DFT results

Within LDA, Li₂LuCl₅ [I4/m] is found to have a cell length a of 8.066 angstrom, a c of 5.231 angstrom, a density ρ of 3.572 g/cc, an average nearest-neighbour interatomic distance of 2.349 angstrom, a minimum distance from Cl to its nearest neighbors of 2.273 angstrom and a longest Cl–X distance (X = first-shell neighbor) of 2.615 angstrom.

kesterite Cu2ZnSnSe4 [I-4] (-4.5% uniaxial strain along [001]) was studied in PBE, where its cell length a equals 5.871 angstrom, its c equals 11.01 angstrom, its density ρ equals 5.488 g/cc, its average nearest-neighbour interatomic distance equals 2.461 angstrom, its minimum distance from Cu to its nearest neighbors equals 2.429 angstrom and its longest Cu–X distance (X = first-shell neighbor) equals 2.436 angstrom. As measured, unstrained Cu2ZnSnSe4 (I-4) has a = 5.69 Å (polycrystal, X-ray diffraction) and a density of 5.67 g/cm³.

Within r2SCAN, ThGa₂ [I4₁/amd] ((001) in-plane biaxial strain of +1.6%) is found to have a cell length a of 4.336 angstrom, a c of 14.49 angstrom, a density ρ of 9.057 g/cc, an average nearest-neighbour interatomic distance of 2.701 angstrom, a minimum distance from Th to its nearest neighbors of 3.239 angstrom and a longest Th–X distance (X = first-shell neighbor) of 3.298 angstrom. Experiment gives unstrained ThGa2 (I41/amd) a = 4.237, c = 14.67 Å (diffraction).

Within PBE, HfTiZr₂O₈ [P4̄2m] is found to have a cell length a of 5.101 angstrom, a c of 5.089 angstrom, a density ρ of 6.732 g/cc, an average nearest-neighbour interatomic distance of 2.005 angstrom, a minimum distance from O to its nearest neighbors of 1.870 angstrom and a longest O–X distance (X = first-shell neighbor) of 2.117 angstrom.

Within rev-vdW-DF2, WMoSe3Te [P3m1] (-2.25% uniaxial strain along [11-20]) is found to have a cell length a of 3.353 angstrom, a c of 13.35 angstrom, a density ρ of 8.347 g/cc, an average nearest-neighbour interatomic distance of 2.568 angstrom, a minimum distance from Te to its nearest neighbors of 2.712 angstrom and a longest Te–X distance (X = first-shell neighbor) of 2.727 angstrom.

FeCrVO₆ [P4₂nm] was studied in PBE+U, where its cell length a equals 4.554 angstrom and its c equals 8.874 angstrom.

GeSi₅N₈ [R3̄m] ((0001) in-plane biaxial strain of +1.5%) was studied in PBEsol, where its cell length a equals 5.611 angstrom, its c equals 13.55 angstrom, its density ρ equals 4.382 g/cc, its average nearest-neighbour interatomic distance equals 1.835 angstrom, its minimum distance from Si to its nearest neighbors equals 1.800 angstrom and its longest Si–X distance (X = first-shell neighbor) equals 1.927 angstrom.

Within PBEsol, WSiC2 [P63mc] (at 5 GPa) is found to have a cell length a of 3.058 angstrom, a c of 11.15 angstrom, a density ρ of 8.679 g/cc, an average nearest-neighbour interatomic distance of 1.916 angstrom and an average nearest-neighbor distance at the 4-coordinate W site of 2.039 angstrom.

ScInN₂ [P4/mmm] was studied in PBEsol, where its cell length a equals 3.220 angstrom, its c equals 4.607 angstrom, its density ρ equals 6.529 g/cc and its average nearest-neighbour interatomic distance equals 2.277 angstrom.

Within PBE, Ti₅CoSb₉ [P4/n] is found to have a cell length a of 8.690 angstrom and a c of 8.377 angstrom.

Within PBE+D3(BJ), Janus SnSSe (at 0.5 gigapascals) is found to have a cell length a of 3.747 angstrom, a c of 5.834 angstrom, a density ρ of 5.379 g/cc, an average nearest-neighbour interatomic distance of 2.640 angstrom, a minimum distance from Sn to its nearest neighbors of 2.611 angstrom and a longest Sn–X distance (X = first-shell neighbor) of 2.696 angstrom.

Within PBE, alpha-Tl ((0001) in-plane biaxial strain of +1%) is found to have a cell length a of 3.653 angstrom and a longest Tl–X distance (X = first-shell neighbor) of 3.653 angstrom. Measurements on unstrained Tl (α, P63/mmc) find a = 3.456, c = 5.526 Å (298 K).

RuCoSi₃ [P4̄c2] was studied in PBE, where its cell length a equals 5.522 angstrom and its c equals 8.666 angstrom.

orthorhombic Ca₃Mn₂O₇ [Cmc2₁] (uniaxial [001] strain of -1.5%) was studied in r2SCAN, where its cell length a equals 19.49 angstrom, its b lattice parameter equals 5.264 angstrom, its c equals 5.175 angstrom, its density ρ equals 4.281 g/cc, its average nearest-neighbour interatomic distance equals 1.992 angstrom and its minimum distance from Mn to its nearest neighbors equals 1.874 angstrom. Experimentally, Ca3Mn2O7 (Cmc21) has a = 19.418, b = 5.242, c = 5.235 Å (298 K, diffraction, on the paper's own axes).

Within PBE, ZrOHCl [Pmm2] is found to have a cell length a of 3.088 angstrom, a b lattice parameter of 3.326 angstrom, a c of 5.577 angstrom, a density ρ of 4.165 g/cc and an average nearest-neighbour interatomic distance of 1.701 angstrom.

Pb3CoRhO6 [C2/c] was studied in PBE+U, where its cell length a equals 8.751 angstrom, its b lattice parameter equals 9.773 angstrom, its c equals 7.691 angstrom and its cell angle beta (conventional cell) equals 93.50 degrees.

Au₅Ag₂ [R3̄m] ((0001) in-plane biaxial strain of -0.75%) was studied in PBE, where its cell length a equals 2.896 angstrom, its c equals 51.31 angstrom, its density ρ equals 16.05 g/cc, its average nearest-neighbour interatomic distance equals 2.896 angstrom, its minimum distance from Au to its nearest neighbors equals 2.896 angstrom and its longest Au–X distance (X = first-shell neighbor) equals 2.986 angstrom.

Li2TaNbO6 [R3] (-1% biaxial strain in the (0001) plane) was studied in PBEsol, where its cell length a equals 5.086 angstrom, its c equals 13.88 angstrom, its density ρ equals 6.147 g/cc, its average nearest-neighbour interatomic distance equals 1.924 angstrom, its minimum distance from Li to its nearest neighbors equals 2.008 angstrom and its longest Li–X distance (X = first-shell neighbor) equals 2.260 angstrom.

Se [P3₁21] was studied in PBE+D3(BJ), where its cell length a equals 4.066 angstrom, its c equals 5.130 angstrom, its density ρ equals 5.355 g/cc, its average nearest-neighbour interatomic distance equals 2.441 angstrom, its minimum distance from Se to its nearest neighbors equals 2.441 angstrom and its longest Se–X distance (X = first-shell neighbor) equals 2.441 angstrom. In experiments on it, a = 4.36, c = 4.95 Å (gray (hexagonal)) and the density is 4.79 g/cm³ (hexagonal (metallic)).

Within PBE, B2 NbRu is found to have a cell length a of 3.174 angstrom, a density ρ of 10.07 g/cc and an average nearest-neighbour interatomic distance of 2.749 angstrom. Experimentally, NbRu (Pm-3m) has a = 3.176 Å (β austenite, B2, high-temperature phase).

CdScInO₄ [R3m] (uniaxial [0001] strain of +3%) was studied in PBE, where its cell length a equals 3.463 angstrom, its c equals 29.04 angstrom, its density ρ equals 5.552 g/cc, its average nearest-neighbour interatomic distance equals 2.149 angstrom, its minimum distance from Cd to its nearest neighbors equals 2.220 angstrom and its longest Cd–X distance (X = first-shell neighbor) equals 2.229 angstrom.

Within PBE, PbHg4S5 [Imm2] (+1% biaxial strain in the (100) plane) is found to have a cell length a of 4.250 angstrom, a b lattice parameter of 22.26 angstrom, a c of 6.113 angstrom, a density ρ of 6.717 g/cc, an average nearest-neighbour interatomic distance of 2.626 angstrom and a minimum distance from S to its nearest neighbors of 2.591 angstrom.

Pd₃NiGe₂Si₂ [Pm] ((001) in-plane biaxial strain of +1%) was studied in PBEsol, where its cell length a equals 5.608 angstrom, its b lattice parameter equals 3.499 angstrom, its c equals 5.987 angstrom, its density ρ equals 8.189 g/cc, its average nearest-neighbour interatomic distance equals 2.405 angstrom and its minimum distance from Pd to its nearest neighbors equals 2.355 angstrom.

Within PBE, BaAu₄Bi₂ [R3̄m] is found to have a cell length a of 4.931 angstrom, a c of 28.01 angstrom, a density ρ of 11.35 g/cc, an average nearest-neighbour interatomic distance of 2.975 angstrom, a minimum distance from Bi to its nearest neighbors of 2.867 angstrom and a longest Bi–X distance (X = first-shell neighbor) of 3.034 angstrom.

Within PBE, alpha-Ge₃N₄ ((0001) in-plane biaxial strain of -0.8%) is found to have a cell length a of 8.230 angstrom, a c of 6.031 angstrom, a density ρ of 5.143 g/cc, an average nearest-neighbour interatomic distance of 1.845 angstrom, a minimum distance from N to its nearest neighbors of 1.839 angstrom and a longest N–X distance (X = first-shell neighbor) of 1.863 angstrom. When unstrained Ge3N4 (α, P31c) is measured, a = 8.196, c = 5.93 Å and the density is 5.25 g/cm³.

SrSnHf2O6 [P4/mmm] (at 6 GPa) was studied in PBEsol, where its cell length a equals 4.069 angstrom, its c equals 8.144 angstrom, its density ρ equals 8.118 g/cc, its average nearest-neighbour interatomic distance equals 2.201 angstrom, its minimum distance from Hf to its nearest neighbors equals 2.035 angstrom and its longest Hf–X distance (X = first-shell neighbor) equals 2.037 angstrom.

Within PBE+D3(BJ), SnO [Cmc2₁] (at 2 gigapascals) is found to have a cell length a of 4.595 angstrom, a b lattice parameter of 4.965 angstrom, a c of 11.55 angstrom, a density ρ of 6.789 g/cc, an average nearest-neighbour interatomic distance of 2.162 angstrom and a minimum distance from Sn to its nearest neighbors of 2.162 angstrom. In experiments on SnO (Cmc21), a = 5, b = 5.72, c = 11.12 Å (diffraction, on the paper's own axes). In experiments on SnO (tetragonal, P4/nmm) at ambient pressure, the density is 6.39 g/cm³.

Ba2NbSnO6 [P4/mmm] (at 15 GPa) was studied in PBE, where its cell length a equals 4.041 angstrom, its c equals 8.127 angstrom, its density ρ equals 7.286 g/cc, its average nearest-neighbour interatomic distance equals 2.182 angstrom, its minimum distance from Nb to its nearest neighbors equals 2.000 angstrom and its longest Nb–X distance (X = first-shell neighbor) equals 2.021 angstrom.

CoB [Pnma] (at 10 gigapascals) was studied in r2SCAN, where its cell length a equals 5.055 angstrom, its b lattice parameter equals 3.018 angstrom, its c equals 3.855 angstrom, its density ρ equals 7.877 g/cc, its average nearest-neighbour interatomic distance equals 1.937 angstrom and its minimum distance from B to its nearest neighbors equals 1.825 angstrom. In the lab, CoB (Pnma) shows a = 5.25, b = 3.042, c = 3.956 Å (powder X-ray diffraction, on the paper's own axes). In the lab, CoB (Pnma) at ambient pressure shows a density of 7.25 g/cm³ (single crystal, 291 K, specific gravity).

Nb2TiVO8 [Pmmm] was studied in PBEsol, where its cell length a equals 2.952 angstrom, its b lattice parameter equals 6.640 angstrom, its c equals 6.697 angstrom, its density ρ equals 5.220 g/cc and its average nearest-neighbour interatomic distance equals 1.981 angstrom.

Si₇C₆Ge [R3m] (at 6 gigapascals) was studied in rev-vdW-DF2, where its cell length a equals 3.036 angstrom, its c equals 60.18 angstrom, its density ρ equals 3.540 g/cc, its average nearest-neighbour interatomic distance equals 1.909 angstrom, its minimum distance from Si to its nearest neighbors equals 1.861 angstrom and its longest Si–X distance (X = first-shell neighbor) equals 1.895 angstrom.

Li₂FeO₃ [Cmc2₁] was studied in PBEsol, where its cell length a equals 8.995 angstrom, its b lattice parameter equals 5.599 angstrom, its c equals 5.027 angstrom, its density ρ equals 3.088 g/cc, its average nearest-neighbour interatomic distance equals 1.810 angstrom and its minimum distance from Li to its nearest neighbors equals 1.943 angstrom.